First-principles data

NaCrSe2 [R-3m], on the lattice of NaCrS2 by GGA-PBEsol (remark: doubtful) => hole effective mass mh* harmonically averaged over directions 2.099 mₑ
Tl3ClBr2 [P-6m2, no. 187], biaxially strained by +2.4% in the (0001) plane by GGA-PBEsol => hole effective mass mh* harmonically averaged over directions 0.439 mₑ
AlBN2 [P-6m2, no. 187] by PBE+D3(BJ) (remark: doubtful) => hole effective mass mh* harmonically averaged over directions 1.909 mₑ
Cd2SeS [Pmn21], +1.5% biaxial strain in the (001) plane by GGA-PBEsol => hole effective mass mh* harmonically averaged over directions 0.179 mₑ
yttrium scandium oxide (YScO3) [P2/m, no. 10], biaxially strained by -1% in the (001) plane by GGA-PBE => hole effective mass mh* harmonically averaged over directions 0.907 mₑ, strain energy 1.083 meV/atom, avg. in-plane stress (+ = tension) -1.212 GPa
Ge3Zr2HfO9 [P-3m1] by PW91 => hole effective mass mh* harmonically averaged over directions 1.836 mₑ
SnSi2O6 [C222, no. 21] by GGA-PBE (remark: doubtful) => hole effective mass mh* harmonically averaged over directions 1.989 mₑ
strontium titanium manganese oxide (Sr2TiMnO6) [Fm-3m, no. 225] by GGA-PBE (remark: not the ground state; doubtful) => hole effective mass mh* harmonically averaged over directions 3.026 mₑ
Mg3ZnSi2O8 [R-3m, no. 166] by GGA-PBE (remark: doubtful) => hole effective mass mh* harmonically averaged over directions 1.415 mₑ
Sn4Se5S3 [Cm, no. 8] by GGA-PBEsol (remark: doubtful: the gap is so narrow that the bands may be inverted) => hole effective mass mh* harmonically averaged over directions 0.608 mₑ
vacancy-ordered double perovskite Rb2SnBr6 [Fm-3m, no. 225], biaxially strained by -1.5% in the (001) plane by GGA-PBEsol (remark: doubtful) => hole effective mass mh* harmonically averaged over directions 0.988 mₑ
K4ZnP2 [C2221], +3% biaxial strain in the (001) plane by DFT-LDA (remark: doubtful) => hole effective mass mh* harmonically averaged over directions 1.365 mₑ
Mg8S7Se [P3m1, no. 156], +0.5% uniaxial deformation along [0001] by r2SCAN meta-GGA => hole effective mass mh* harmonically averaged over directions 0.752 mₑ
WMo3S8 [Imm2], -0.5% biaxial strain in the (010) plane by vdW-DF-C09 => hole effective mass mh* harmonically averaged over directions 0.701 mₑ
yttrium scandium indium nitride (YScInN3) [C2/m, no. 12], pressurized to 16 GPa by GGA-PBEsol => hole effective mass mh* harmonically averaged over directions 0.536 mₑ
SnSiO4 [Cc, no. 9], -1% uniaxial deformation along [100] by r2SCAN meta-GGA (remark: doubtful) => hole effective mass mh* harmonically averaged over directions 5.234 mₑ
PbZnSSe [P3m1] by GLLB-SC => hole effective mass mh* harmonically averaged over directions 0.839 mₑ
Al5P4As [Imm2], -3% uniaxial strain along [100], other dimensions held by PBE+D3(BJ) => hole effective mass mh* harmonically averaged over directions 0.420 mₑ
scandium tantalum oxide (Sc3TaO7) [C2221, no. 20], biaxially strained by +1% in the (001) plane by revTPSS (remark: doubtful) => hole effective mass mh* harmonically averaged over directions 1.616 mₑ
hexagonal WS2, biaxially strained by +1.5% in the (0001) plane by r2SCAN+rVV10 => hole effective mass mh* harmonically averaged over directions 0.606 mₑ, strain energy 7.691 meV/atom, avg. in-plane stress (+ = tension) 4.431 GPa [observed: WS2 (single layer, P63/mmc): hole mass = 0.4 m_e (monolayer, film, 110 K, ARPES)]
Ge4S2SeTe [Pm, no. 6], biaxially strained by +3% in the (001) plane by rev-vdW-DF2 => hole effective mass mh* harmonically averaged over directions 0.562 mₑ, strain energy 9.670 meV/atom, avg. in-plane stress (+ = tension) 2.067 GPa
Ga4As3P [P-43m, no. 215], same cell size and shape as Al4As3P by GGA-PBE => hole effective mass mh* harmonically averaged over directions 0.084 mₑ
NaTlZn2F6 [Pmm2], at 7.5 GPa by GGA-PBE (remark: doubtful) => hole effective mass mh* harmonically averaged over directions 1.454 mₑ
aluminum scandium nitride (Al2ScN3) [P3m1, no. 156], +3% uniaxial deformation along [1-100] by AM05 => hole effective mass mh* harmonically averaged over directions 2.547 mₑ